KEuSiS4 (P21); LAK; lattice constant a 6.626 Å; lattice constant b 6.774 Å; lattice constant c 8.474 Å; cell angle β 107.23 degrees
chalcopyrite copper indium diselenide (I4̄2d); HSE06; formation energy -0.59 eV/atom; vs lab value: formation enthalpy = -200 kJ/mol
K₃Mo₁₀O₃₀ (C2/m); r2SCAN+D4; longitudinal speed of sound 4.96 km/s; transverse speed of sound 2.97 km/s; Debye temperature 371 K; vs lab value: K0.30MoO3 (alloy, C2/m): Debye temperature = 320 K (calorimetric, low-temperature specific heat)
NbN (niobium nitride) (Fm3̄m); MACE-MPA-0 (a learned potential that was trained on PBE), at its own relaxed structure and not DFT's; formation energy -0.87 eV/atom; vs lab value: NbN (hexagonal): formation enthalpy = -1.23 eV/atom
CsSbSe₂ (P2₁/c); r2SCANh; lattice constant a 7.868 Å; lattice constant b 10.312 Å; lattice constant c 7.430 Å; cell angle β 101.61 degrees
Bi₄Ge₃O₁₂ (bismuth germanate) (I4̄3d); PBE; volume 16.1 Å³/atom; vs lab value: volume = 15.34 Å³/atom (diffraction)
Ni₅Pr (P6/mmm); revTPSS; lattice constant a 4.903 Å; lattice constant c 3.903 Å; vs lab value: a = 4.948, c = 3.973 Å (CaCu5 type)
C40 VSi2 (P6422); r2SCAN0; Debye temperature 877 K; vs lab value: Debye temperature = 665 K (calorimetric, low-temperature specific heat)
LaTi2Al20 (Fd-3m); PBE0; lattice constant a 14.667 Å; vs lab value: a = 14.771 Å (298 K, diffraction)
α-scandium; BEEF-vdW; lattice constant a 3.298 Å; lattice constant c 5.226 Å; vs lab value: a = 3.31 Å (hcp)
cubic Sc2O3 (Ia-3), on the r2SCAN structure; DD-r2SCANH; theoretical band gap 6.69 eV; vs lab value: band gap = 6.0 eV (cubic)
ClNbO₈Pb₂Se₂ (P2₁), based on the r2SCAN crystal structure; evGW0; theoretical least direct gap 4.78 eV
rock-salt PbTe (Fm-3m); PBE0; isotropic shear modulus 26.9 GPa; isotropic Young's modulus 66.6 GPa; isotropic Poisson's ratio 0.240; elastic constant C11 116 GPa; elastic constant C12 5.7 GPa; elastic constant C13 5.7 GPa; vs lab value: shear modulus = 22 GPa (cubic, polycrystal, 293 K, isotropic average from single-crystal data), Young's modulus = 58 GPa, Poisson's ratio = 0.256 (isotropic average of measured elastic constants), C11 = 105.3 GPa (single crystal, 300 K), C12 = 7.64 GPa (altaite, 298 K)
titanite-type CaSi2O5 (C2/c); AM05; isotropic shear modulus 76.7 GPa; isotropic Young's modulus 199 GPa; isotropic Poisson's ratio 0.300; elastic constant C11 249 GPa; elastic constant C12 85.8 GPa; elastic constant C13 87.3 GPa
c-silicon; B3LYP; bulk modulus 89 GPa; vs lab value: bulk modulus = 98.8 GPa (isothermal)
YNi₂B₂C (yttrium nickel borocarbide) (I4/mmm); revPBE+D3; longitudinal speed of sound 6.92 km/s; transverse speed of sound 3.56 km/s; Debye temperature 536 K; vs lab value: Debye temperature = 489 K (calorimetric, specific heat)
Ba3Er2P4S16 (Pbcn); optB88-vdW (remark: 4f levels left out); theoretical least direct gap 2.26 eV
orthorhombic holmium orthoferrite; HSE06 (remark: in its own antiferromagnetic order; 4f moments left out); net magnetic moment 0.00 μB/atom; vs lab value: saturation moment per atom = 0.0082 μB (orthoferrite, in a saturating field, weak ferromagnetic moment of canted antiferromagnet)
GaY (Cmcm); r2SCAN+D4; net magnetic moment 0.13 μB/atom
L12 Cu₃Pt; r2SCAN-L; lattice constant a 3.711 Å; vs lab value: a = 3.717 Å (cubic)
rutile MgF2 (P42/mnm), on the r2SCAN structure; r2SCAN with independent particles and r2SCAN's gap, at 589 nm; refractive index 1.40; birefringence 0.0140; vs lab value: refractive index = 1.38 (tetragonal, anisotropic), size of the birefringence = 0.012 (single crystal, at 589.3 nm)
EuGeLi₂S₄ (I4̄2m); r2SCAN+D4; spin moment of Eu 6.87 μB
FeB-type titanium monosilicide (Pnma); B3LYP; volume 15.0 Å³/atom
D03-ordered triiron aluminide; BLYP; volume 12.2 Å³/atom
GeLi₂Zn (F4̄3m); r2SCANh; theoretical band gap 0.62 eV
Cs₂Hg₆S₇ (P4₂nm); LAK; theoretical least direct gap 1.06 eV; vs lab value: band gap = 1.65 eV
hcp yttrium (P6₃/mmc); r2SCAN+D4; net magnetic moment 0.69 μB/atom
I₆Pb₅S₂ (C2/m); vdW-DF-cx; formation energy -0.59 eV/atom
KSb (P21/c); rVV10; volume 38.4 Å³/atom; vs lab value: volume = 37.95 Å³/atom (diffraction)
antifluorite potassium selenide; LDA; theoretical band gap 2.07 eV
Tl4CdI6 (P4/mnc), on the r2SCAN+rVV10 structure; G0W0@r2SCAN; theoretical least direct gap 3.30 eV; vs lab value: band gap = 2.8 eV
InTe (indium monotelluride) (Fm3̄m); AM05 (remark: the same as without the splitting, since it is a metal in AM05); highest phonon at Γ with LO-TO splitting 86.9 cm⁻¹